Calculated properties

With r2SCAN0, we obtain for half-Heusler titanium cobalt antimonide in F-43m, No. 216 a single-crystal elastic constant C33 of 185 GPa, a single-crystal elastic constant C44 of 71.5 GPa and a single-crystal elastic constant C66 of 71.5 GPa.
Calculations on gupeiite (triiron silicide) with HSE06 yield a cell volume per atom of 12.3 Å^3/atom. Measurements on Fe3Si (Fm-3m) find a volume of 11.24 Å³/atom (diffraction).
With HSE06+D3, we obtain for body-centered cubic molybdenum a net spin moment of 0.00 μB per atom.
With optB86b-vdW, we obtain for B2 cesium auride a cell volume per atom of 37.6 Å^3/atom. In the lab, it shows a volume of 38.71 Å³/atom (diffraction).